compound & symmetry & case & functional & result & measured \\
\hline
γ-TaNO & - & - & PBEsol & effective mass of electrons 1.17 m_e & - \\
Al1 Ga2 O12 P3 & C2 & +2% [010] uniaxial strain & PBE & total energy per atom referenced to zero strain 0.696 meV atom⁻¹; σ_uniaxial (tensile > 0) 1.053 GPa & - \\
B1 N1 & F-43m & +1.5% [111] uniaxial strain & GFN1-xTB (tight binding) & volume 6.0 A^3/atom & unstrained B1 N1 (F-43m): volume 5.91 Å³/atom (diffraction) \\
Fe1 Mn1 Ni6 & P4/mmm & biaxially strained by -3.6% in the (001) plane & PBEsol & lattice constant a 3.373 Å; cell parameter along the c axis 7.276 Å; density ρ 9.287 g cm⁻³; mean nearest-neighbor separation 2.385 Å; minimum first-shell coordination distance d_min of Mn 2.385 Å; maximum first-shell bond length around manganese 2.498 Å & - \\